Calculated properties

CoNiSi₄ (C2/m, #12), (001) slab, 19.3 Å film | PBEsol | electron work function: 5.08 eV
MoSSe (R3m), under -3% of biaxial strain in the (0001) plane (on the ordered crystal's own axes) | PBE+D3(BJ) | cell parameter a: 3.120 Å | c: 18.73 Å
ScAl₂As₃ (P6̄m2, #187), neutral scandium vacancy, 24-atom cell | PBE | DOS within ~0.4 eV of E_F: 0.360 states/eV per atom
Ge₃Si₂ (R3̄m, #166), neutral germanium antisite on the silicon site (next to 4 Ge), 30-atom cell | LDA (remark: doubtful) | calculated widest band gap in the vicinity of the Fermi level: 0.354 eV | calculated energy gap between occupied and unoccupied states: 0.354 eV; vs measured: Si0.4Ge0.6 (alloy, amorphous): optical gap 1.41 eV (film, hydrogenated alloy)
MgSiO3, (001) film, about 7 Å thick | WC | E_vac − E_VBM: 6.69 eV
CuPt-type InAlP₂ | MACE-MPA-0+D3(BJ) (machine-learned potential) | V/N: 22.9 Å3/atom
RbNaS₃ (Cmc2₁, #36) | MACE-MPA-0+D3(BJ) (machine-learned potential) | θ_D from elastic constants: 211.2 K
PbGe₃ (P3m1, #156), (112̄0) slab, 4.2 Å film | r2SCAN (remark: doubtful: it includes the strain energy of another functional's geometry) | surface energy γ: 0.59 J m-2
NaLi2H3 (P-3m1), (10-10) surface, 13.1 Å film | LDA (remark: doubtful: it includes the strain energy of another functional's geometry) | surface energy γ: 0.89 J m-2
L12 LaPb₃ (Pm3̄m, #221) | MACE-MPA-0 (machine-learned potential) | V/N: 30.5 Å3/atom; vs measured: volume 30.16 Å³/atom (diffraction)
Fe₃Co (Pmma, #51), (100) slab, 5.9 Å film | PBEsol | surface energy γ: 2.79 J m-2
VS (Pnma), (100) surface, 11.7 Å film | PBE | electron work function: 4.97 eV
Sc4Zr2TiO12 (R-3) | rigid-ion Morse (force field) | elastic tensor component C44: 127.3 GPa | ω_max(Γ) of the simulation cell: 818.9 1/cm | energy relative to the composition-weighted average of Sc₄Ti₃O₁₂ and Sc₄Zr₃O₁₂ in their R3̄ forms: 7.593 meV atom⁻¹
TiTaSi₂ (Immm, #71), (100) slab, 3.6 Å film | PW91 (remark: doubtful: it includes the strain energy of another functional's geometry) | surface energy γ: 1.99 J m-2
BiSbTe₃, isolated sheet | rSCAN | E_vac − E_VBM: 5.44 eV
epsilon-elemental iron, (101̄0) slab, 4.3 Å film | revPBE (remark: doubtful) | electron work function: 4.47 eV; vs measured: Fe (Im-3m): work function 4.81 eV